First-principles data

We ran MACE-MPA-0 (machine-learned potential) on PdFe2 [I4/mmm] and found that its cell volume per atom is 13.4 Å³ per atom. When ZnBe3O3Se [Pm] is calculated with PBE, the cell volume per atom is 11.2 Å³ per atom. We ran PBEsol on TaBiSr2O6 [P4/mmm] and found that its heat of formation is -2.35 eV atom⁻¹. When boehmite (HAlO2) [Cmc21] is calculated with PBE+D3(BJ) (remark: without LO-TO splitting), the highest-frequency Γ mode without LO–TO splitting is 3073 1/cm. Experimentally, it has a highest zone-centre phonon of 3290 cm⁻¹ (boehmite, orthorhombic, powder, 300 K, FTIR). When InGa2Al3N6 [Cm] (+1.2% biaxial strain in the (010) plane) is calculated with PBE, the electron band mass is 0.20 m_0. We ran LDA on MgSn3O4 [P4mm] and found that its electron band mass is 0.44 m_0. We ran LDA on InB2Sb3 [Fmm2] and found that its heat of formation is 0.77 eV atom⁻¹. We ran HSE06@PBE on SiGe [I212121] and found that its calculated bandgap energy is 0.96 eV. Experiment gives Si0.5Ge0.5 (alloy, amorphous) an optical gap of 1.45 eV (film, hydrogenated a-Si,Ge:H, about 50 at.% Ge, glow discharge, Tauc plot). We ran SCAN on ordered Si0.5Ge0.125Sn0.375 [Cm] (biaxially strained by -3% in the (001) plane) and found that its calculated bandgap energy is 0.00 eV. When TaYBa2F12 [C222] is calculated with PBEsol, the lattice constant a is 7.710 Å, the cell parameter along the b axis is 11.39 Å, the lattice parameter c is 5.583 Å, the calculated density is 5.234 g/cm3, the average nearest-neighbor distance is 2.135 Å and the minimum first-shell distance around Ba is 2.611 Å. We ran PBE+D3(BJ) on PtHfSe4 [P2/m] (biaxially strained by -0.8% in the (100) plane) and found that its calculated bandgap energy is 0.00 eV. We ran PBEsol on ZnPbSSe [Pmm2] and found that its lattice constant a is 4.081 Å, its cell parameter along the b axis is 5.491 Å, its lattice parameter c is 4.450 Å, its calculated density is 6.388 g/cm3 and its average nearest-neighbor distance is 2.555 Å. We ran PBEsol on Hf3N4 (hafnium(IV) nitride) [Fd-3m] and found that its calculated bandgap energy is 0.78 eV. Experimentally, Hf3N4 (I-43d) has a band gap of 1.8 eV (at an unstated temperature, by x-ray absorption and emission). We ran vdW-DF on BiGa4As2Sb [Pmm2] (remark: doubtful) and found that its density of states within about 0.2 eV of the Fermi energy is 0.042 states/eV per atom. We ran PBEsol on t-zirconium oxide and found that its electron band mass is 0.76 m_0. We ran PBEsol on CoNi3Si8 [Cmmm] (+3% uniaxial strain along [010]) and found that its cell volume per atom is 12.9 Å³ per atom. We ran PBE+D4 on Hg2Cd5SeTe6 [Imm2] (remark: doubtful: the gap is so narrow that the bands may be crossed or inverted) and found that its calculated E_g^dir is 0.125 eV. When RuSi2 [Fm-3m] (at the lattice parameters of CoSi2) is calculated with rSCAN, the density of states within about 0.2 eV of the Fermi energy is 0.558 states/eV per atom and the average electron speed at the Fermi level is 6.808 10⁵ m/s. We ran PBEsol on Zn2STe [P-4m2] and found that its calculated density is 5.177 g/cm3, its average nearest-neighbor distance is 2.426 Å, its lattice constant a is 4.048 Å, its lattice parameter c is 5.684 Å and its mean bond length between the Zn site and its 4 nearest neighbours is 2.477 Å. We ran PBEsol on a freestanding sheet of In3Se2S (remark: doubtful) and found that its VBM depth below vacuum is 6.19 eV. When ReWO6 [Cmmm] is calculated with r²SCAN, the density of states within about 0.4 eV of the Fermi energy is 0.210 states/eV per atom. We ran PBEsol on ordered Sn0.25Si0.75O2 [R3m] and found that its calculated bandgap energy is 3.23 eV. When PbSn2In3Li2 [Pmmm] is calculated with TPSS, the calculated bandgap energy is 0.00 eV. We ran PBEsol on NiSi2 [Fm-3m] and found that its bulk modulus K is 158 GPa. We ran PBE on SnHfO4 [Cmmm] (pressurized to 7.5 GPa) and found that its calculated E_g^dir is 2.670 eV. We ran PBE+D4 on GaAg2Ba [R-3m] and found that its density of states within about 0.2 eV of the Fermi energy is 0.558 states/eV per atom. When LiNbO3-type magnesium metastannate (-3% [0001] uniaxial strain) is calculated with PET-OMat-S (machine-learned potential), the cell volume per atom is 11.4 Å³ per atom. When ZrGe2SiO8 [C2] (-3% biaxial strain in the (001) plane) is calculated with HSE06@PBE, the calculated bandgap energy is 6.27 eV. We ran PBE+SOC on MoPtSe3Te [P3m1] and found that its density of states within about 0.4 eV of the Fermi energy is 0.346 states/eV per atom. When Ba2TeO5 [C2/c] is calculated with HSE06@PBE, the calculated bandgap energy is 4.14 eV. We ran GFN1-xTB (tight binding) on Ge3C [P3m1] (at 8 GPa) and found that its density of states within about 0.2 eV of the Fermi energy is 0.079 states/eV per atom. When cubic germanium monotelluride [Fm-3m] is calculated with r²SCAN, the bulk modulus K is 53 GPa. In experiments on GeTe (R3m), the bulk modulus is 35 GPa (synchrotron powder XRD in a diamond anvil cell).